monoclinic NbF (niobium monofluoride) (space group P2$_1$/c) by r2SCAN meta-GGA => V/N 18.7 A^3/atom
cubic Li$_3$AlN$_2$ (lithium aluminum nitride) (space group Ia-3) by r2SCAN meta-GGA => V/N 8.7 A^3/atom [measured: volume = 8.87 Å³/atom (diffraction)]